Simulation summary

compound & space group & case & functional & calculated energy gap [eV] & observed \\
\hline
InSc4N5 & I4/m & - & WC & 0.9 & - \\
GeBi$_2$S$_2$Te$_2$ & I$\bar{4}$m2, no. 119 & under 2 GPa & r2SCAN+rVV10 & 0.0 & - \\
AgSbTe2 & R-3m & - & HSE06+D3(BJ) & 0.0 & AgSbTe2 (alloy, Fm-3m): optical gap 0.38 eV (295 K, infrared diffuse reflectance onset) \\
Sn$_2$GeC & P$\bar{4}$m2, no. 115 & under 6 GPa & PBE+D3 & 0.0 & - \\